At the PET-OMAD-S (machine-learned potential) level, AlPtW6 (Pm-3) shows a volume of 15.3 Å³ per atom.
At the r²SCAN level, Mn3OPt (P-4m2) shows a magnetization M of 0.00 μ_B/atom.
According to BLYP, S5Sn4Zn (I4/mmm) has a formation energy of -0.55 eV per atom.
According to GGA-PBE, Al3Ga3N5P (P3m1) has a volume of 12.5 Å³ per atom.
According to MACE-MPA-0 (machine-learned potential), MgSi2 (P-3m1) has a volume of 19.1 Å³ per atom.
According to GGA-PBEsol, Ag2HgSiTe4 (I-42m) has a formation energy of -0.04 eV per atom.
At the PBE+D3(BJ) level, ordered VW0.5Mo0.5S4 (Pmm2) (+3% biaxial strain parallel to (010)) (remark: doubtful) shows a density of states within about 0.4 eV of the Fermi energy of 0.455 states/eV per atom.
At the DFT-LDA level, HgPb4Se6Sn (P-3m1) shows a conduction-band effective mass of 0.13 m_e.
At the PET-OMat-S (machine-learned potential) level, ordered Sn0.25Si0.75 (Fmm2) shows a volume of 25.1 Å³ per atom.
At the PBE+U level, BaI6O18V (P1) shows a volume of 16.6 Å³ per atom.
At the AM05 level, Al4CuRh (I422) (+2% axial strain in the [110] direction) shows a volume of 14.9 Å³ per atom.
At the PET-OMat-S (machine-learned potential) level, Pt2TlZn (P4/mmm) shows a lowest optical-branch frequency at the BZ center (negative for an imaginary mode) of 38.15 cm-1.
According to GGA-PBE, MoO6Se (P4/mmm) has a density of states within about 0.2 eV of the Fermi energy of 0.519 states/eV per atom.
According to MS2, tetragonal BaFe2As2 (I4/mmm) (+3% biaxial strain in the (001) plane) has a density of states within about 0.2 eV of the Fermi energy of 0.529 states/eV per atom, a strain energy per atom of 10.78 meV per atom and a half-trace of the in-plane stress tensor (compression negative) of 3.239 GPa.
At the GGA-PBE level, Co3Ga2Mn3 (R-3m) (-1.2% biaxial strain parallel to (0001)) (remark: doubtful) shows a volume of 12.0 Å³ per atom.
At the GGA-PBEsol level, hexagonal gallium(III) phosphide (remark: doubtful) shows an ε_s of 12.3. Measurements on GaP (zincblende, F-43m) find a static permittivity of 11.1 (300 K).
At the GGA-PBE level, Al2Mo5Ru (P-4m2) (remark: doubtful: it includes the strain energy of another functional's geometry) shows a formation energy of -0.22 eV per atom.
At the PET-OMAD-S+D3(BJ) (machine-learned potential) level, ordered In0.25Ga0.25Al0.5Sb (P1) (Cm ordered phase, 54% dissimilar pairs) shows a volume of 29.2 Å³ per atom.
At the DFT-LDA level, O5TiW (Pmc21) (remark: doubtful: it includes the strain energy of another functional's geometry) shows a formation energy of -2.63 eV per atom.
At the r2SCAN+rVV10 level, SnWS4 (P2/m) shows a mean distance between the tungsten site and the 6 closest atoms of 2.421 Å.
At the GGA-PBEsol level, Sn3Zr5 (P63/mcm) shows a Hill shear modulus of 59.60 GPa, a Young's modulus (Voigt–Reuss–Hill average) of 152.3 GPa, an elastic tensor component C11 of 206.5 GPa, an elastic tensor component C12 of 105.3 GPa, an elastic tensor component C13 of 47.87 GPa and an elastic tensor component C33 of 217.3 GPa.
At the GGA-PBEsol level, InN7Sc6 (R-3m) (under an applied pressure of 2 GPa) shows a volume of 11.3 Å³ per atom.
At the GGA-PBEsol level, elemental iron (Fm-3m) shows a volume of 9.9 Å³ per atom. As measured, it has a volume of 11.58 Å³/atom (diffraction).
At the DFT-LDA level, AuIr (Pm-3m) shows a density of states within about 0.2 eV of the Fermi energy of 1.496 states/eV per atom, a Fermi velocity averaged over the Fermi surface of 3.798 10⁵ m/s, a direction-averaged ω_p of 7.537 eV and a direction-averaged resistivity scaling figure of merit (ρ_0λ) of 4.814 10⁻¹⁶ Ω m².
According to GGA-PBEsol, pyrophanite (manganese(II) titanate) (R-3) (using the ZnTiO3 cell parameters) has a conduction-band effective mass of 1.77 m_e.
According to SevenNet-0 (machine-learned potential), FeB-type hafnium monosilicide (+1% biaxial strain parallel to (001)) has a strain energy per atom of 2.810 meV per atom and a half-trace of the in-plane stress tensor (compression negative) of 2.577 GPa.
At the PET-MAD-S 1.6 (machine-learned potential) level, InSc3O6 (Cm) shows a volume of 12.3 Å³ per atom.
At the DFT-LDA level, stannic oxide (P6222) shows a calculated band gap E_g of 1.82 eV. Measurements on SnO2 (P42/mnm) find a band gap of 3.6 eV (0 K).
At the GGA-PBE level, ordered FeZn2Ge0.5Si0.5 (P-3m1) shows a maximum atom-resolved spin moment of 2.250 Bohr magnetons.
According to GGA-PBE, O6ReW (P4/mmm) (-1.2% biaxial strain parallel to (001)) has a calculated band gap E_g of 0.00 eV.
According to PET-OMAD-S (machine-learned potential), LiMg2Pt (P63/mmc) has a volume of 17.4 Å³ per atom.
At the GGA-PBE level, Br6Rb2Se (Fm-3m) (remark: doubtful: it includes the strain energy of another functional's geometry) shows a formation energy of -1.02 eV per atom.